* trigonal Hg5S4Te (space group P3m1, No. 156): Stillinger-Weber (force field) V/N 26.6 Å³/atom
* TiHfNbC3 (space group Imm2): r2SCAN+SOC V/N 11.3 Å³/atom
* W5Au (space group Cmmm): MS-PBEl V/N 15.9 Å³/atom
* hexagonal Al3In2NiY3 (space group P-62m, No. 189): GGA-PBEsol V/N 20.8 Å³/atom
* VIr3 (space group Pm-3m), +1.5% uniaxial strain along [001]: r²SCAN V/N 13.9 Å³/atom [experiment: unstrained VIr3 (Pm-3m): volume 13.85 Å³/atom (diffraction)]
* Li2CdSiSeSTe2 (space group Cm): SevenNet-0+D3(BJ) (machine-learned potential) V/N 24.8 Å³/atom
* tetragonal SnCdCuAgSe4 (space group I-4, No. 82): PET-OMat-S (machine-learned potential) V/N 27.0 Å³/atom
* orthorhombic InLuLaF7 (space group Amm2, No. 38): r²SCAN V/N 18.3 Å³/atom
* rhombohedral Mo2Ta3 (space group R-3m, No. 166): r2SCAN+SOC V/N 16.9 Å³/atom
* CsAcSeTe (space group R3m), -1.6% uniaxial strain along [0001]: r²SCAN V/N 42.4 Å³/atom
* trigonal Nb2Hf2CN3 (space group P-3m1, No. 164): SevenNet-0 (machine-learned potential) V/N 11.6 Å³/atom
* orthorhombic GeSi5C2 (space group Pmm2, No. 25): SCAN+rVV10 V/N 14.8 Å³/atom
* cubic Cd4SSe3 (space group P-43m, No. 215): PET-OMAD-S (machine-learned potential) V/N 27.3 Å³/atom
* tetragonal Ag4NaCl5 (space group I4/mmm, No. 139): GFN1-xTB (tight binding) V/N 21.2 Å³/atom
* hexagonal SnSiO4 (space group P63, No. 173): MACE-MPA-0+D3(BJ) (machine-learned potential) V/N 19.0 Å³/atom
* Zr2RuAl3 (space group R-3m): N12 V/N 16.9 Å³/atom